Calculated properties

A two-dimensional crystal of molybdenum ditelluride (biaxially strained in plane by +1%) was studied in DFT-LDA, where its ionization potential equals 5.19 eV. Within MACE-MPA-0 (machine-learned potential), tetragonal Ca2Cd2O3S [P4/mmm] is found to have a volume of 16.3 Å³/atom. cubic perovskite CsHgF3 was studied in HSE06 hybrid DFT, where its calculated smallest direct gap equals 4.853 eV. MgAg2Sc [Fm-3m] was studied in PET-OMat-S (machine-learned potential), where its lowest optical phonon at the zone centre (negative if imaginary) equals 80.20 cm⁻¹. As measured, Au (P63/mmc) has a volume of 17.77 Å³/atom (diffraction). hcp Au [P63/mmc] was studied in DFT (PBE), where its volume equals 17.9 Å³/atom. orthorhombic TaWAs2 [Pmm2] ((100) biaxial strain, ε∥ = -3.6%, ε⊥ = 0) was studied in LDA+SOC, where its density of states within about 0.2 eV of the Fermi level equals 0.374 states/eV per atom and its mean Fermi velocity equals 4.309 10⁵ m/s. Within DFT (PBE), tetragonal PZT 50/50 [P4/mmm] is found to have a calculated band gap of 1.71 eV. Within PBE+D3(BJ), rhombohedral BiAs3Se2Te4 [R3m] is found to have a formation energy of -0.10 eV/atom. Within r2SCAN meta-GGA, a two-dimensional crystal of MgP2ZrS6 (cell parameters taken from MgP2TiS6) is found to have a density of states at the Fermi level of 0.510 states/eV per atom. orthorhombic Ta2NbN3 [Pmc2_1] (biaxial ε∥ = +1%, (100) plane) was studied in DFT (PBE), where its volume equals 11.7 Å³/atom. Within HSE06@PBE, trigonal Cd3MgSe2Te2 [P3m1] is found to have a calculated smallest direct gap of 1.154 eV. rhombohedral Sc2BiAlO6 [R3] was studied in SevenNet-0 (machine-learned potential), where its bulk modulus equals 140 GPa. orthorhombic Rb2Pd3Te4 [Fddd] was studied in MACE-MPA-0 (machine-learned potential), where its shear modulus (Hill average) equals 5.85 GPa, its Young's modulus (Hill average) equals 15.84 GPa, its Poisson's ratio (Hill average) equals 0.355, its longitudinal speed of sound in a polycrystal equals 2.123 km/s, its transverse speed of sound in a polycrystal equals 1.006 km/s and its elastic Debye temperature equals 106.2 K. monoclinic InGaSe3 [Cm] was studied in PET-MAD-S 1.6 (machine-learned potential) (remark: doubtful: it relaxed to a cell whose proportions differ from the given one's by over 8%; without LO-TO splitting), where its highest zone-center phonon equals 262 cm-1. Experiment gives unstrained BaPb2C2O6F2 (R-3m) a volume of 14.03 Å³/atom (293 K, diffraction). rhombohedral BaPb2C2O6F2 [R-3m] (biaxial ε∥ = -1.5%, (10-10) plane) was studied in rev-vdW-DF2, where its volume equals 13.7 Å³/atom. Within r2SCAN meta-GGA, monoclinic Au2P3 [C2/m] (+3% axial strain in the [001] direction) is found to have a longest distance from P to its first shell of neighbours of 2.354 Å and a mean transverse strain of -0.969 %.